Benchmark for Zn4O(AsO4)2 (P21/c)

### Volume
| source | value | notes |
|---|---|---|
| r2SCAN | 11.94 Å³/atom | calculated |
| r²SCANh | 11.86 Å³/atom | calculated |
| r²SCAN+rVV10 | 11.77 Å³/atom | calculated |
| lab | 11.88 Å³/atom | diffraction |